{"formula": "Al₄N₂AsSb", "sg": "P3m1, no. 156", "xc": "PBEsol", "atomic volume [Å³/atom]": 16}
{"formula": "Pd₄Ag₅", "sg": "C2/m, no. 12", "case": "+1.5% equibiaxial strain in (001), other strain components zero", "xc": "LDA", "density of states N(E) averaged over approximately EF ± 0.2 eV [states/eV per atom]": 0.366}
{"formula": "GdSn₃", "sg": "P4/mmm, no. 123", "case": "ε_[110] = -1%, uniaxial", "xc": "HSE06", "density of states N(E) averaged over approximately EF ± 0.4 eV [states/eV per atom]": 0.405, "largest local spin magnetic moment μ_spin [Bohr magnetons]": 7.190}
{"formula": "NbSi", "sg": "Cmmm, no. 65", "xc": "r2SCAN", "atomic volume [Å³/atom]": 16}
{"formula": "Cu₄AlGa₂BS₈", "sg": "C2, no. 5", "case": "under biaxial strain of -0.5% in the (001) plane", "xc": "HSE06", "longest B–neighbour distance in the first coordination sphere [angstrom]": 1.959}
{"formula": "K₂AgAuS₂", "sg": "P-6m2, no. 187", "xc": "MACE-MPA-0 (machine-learned potential)", "formation enthalpy [eV atom⁻¹]": -0.6}
{"formula": "MgCu2SiS4", "sg": "Pmn21", "case": "+0.5% biaxial strain in the (001) plane", "xc": "PBEsol", "atomic volume [Å³/atom]": 18, "measured": "unstrained MgCu2SiS4 (Pmn21): volume 18.83 Å³/atom (293 K, diffraction)"}
{"formula": "Pb₂NbN₃", "sg": "C2/c, no. 15", "xc": "r2SCAN+rVV10", "computed minimum direct band gap [eV]": 1.661}
{"formula": "tetragonal WO3", "sg": "P4/ncc", "case": "+1.5% uniaxial strain along [001], other dimensions held", "xc": "PBEsol", "median optical excitation energy [eV]": 4.490, "uniaxial stress (tension positive) [GPa]": 2.702}
{"formula": "orthorhombic La₂CuO₄", "xc": "AM05", "remark": "doubtful: it includes the strain energy of another functional's geometry", "formation enthalpy [eV atom⁻¹]": -2.5}
{"formula": "W₂N", "sg": "P-31m, no. 162", "case": "same cell size and shape as Cr₂N", "xc": "OFR2", "density of states N(E) averaged over approximately EF ± 0.2 eV [states/eV per atom]": 0.399}
{"formula": "hcp Cu", "sg": "P63/mmc", "case": "+4.5% biaxial strain in the (0001) plane", "xc": "HSE06", "computed band gap [eV]": 0.0, "measured": "unstrained Cu (Fm-3m): band gap 0 eV (a metal, no gap)"}